| Formula | Symmetry | Case | Method | Remark | Result | experiment |
|---|---|---|---|---|---|---|
| CaBaF<sub>4</sub> | R-3m | +1% biaxial strain in the (0001) plane | DFT (PBE) | - | E(ε) − E(0) 0.674 meV/atom; half-trace of the in-plane stress tensor (compression negative) 0.906 GPa | - |
| divanadium trioxide | Pnma | - | DFT (PBE) | - | D(E) averaged from about 0.4 eV below to about 0.4 eV above E<sub>F</sub> 0.654 states/eV per atom; degree of spin polarisation around E<sub>F</sub> 65.27 %; maximum local spin moment 1.669 μB | V2O3 (phase not stated): ordered moment 1.2 μB (for V, antiferromagnetic phase) |
| VMnLiF<sub>6</sub> | P4<sub>2</sub>nm | -0.75% biaxial strain in the (110) plane | PET-OMat-S (machine-learned potential) | - | E(ε) − E(0) 0.648 meV/atom; half-trace of the in-plane stress tensor (compression negative) -1.163 GPa | - |
| CaBe2Ge2-type Pt<sub>2</sub>SrAs<sub>2</sub> | - | -1.5% biaxial strain in the (001) plane | MACE-MPA-0 (machine-learned potential) | - | V/N 20.2 Å³ per atom | - |
| VSi | Amm2 | -1% uniaxial strain along [001] | MACE-MPA-0 (machine-learned potential) | doubtful: it relaxed to a cell whose proportions differ from the given one's by over 8% | V/N 12.9 Å³ per atom | - |
| cubic cadmium monosulfide | F-43m | at 2 GPa | DFT (PBEsol) | - | cell length a 5.774 angstrom; density ρ 4.984 g/cm³; avg. NN distance r<sub>NN</sub> 2.500 angstrom; min. Cd–1NN distance 2.500 angstrom; maximum first-shell Cd–neighbour separation r<sub>max</sub> 2.500 angstrom; volumetric change -3.069 % | CdS (F-43m) at ambient pressure: a = 5.818 Å; CdS (cubic, F-43m) at ambient pressure: density 4.82 g/cm³ |
| GeSi3 | P3m1 | +3% biaxial strain in the (0001) plane | GW (G₀W₀@PBE) | - | computed energy gap 0.62 eV | - |
| La2VOs2B2 | C2/c | - | DFT (PBE) | - | maximum local spin moment 0.000 μB | - |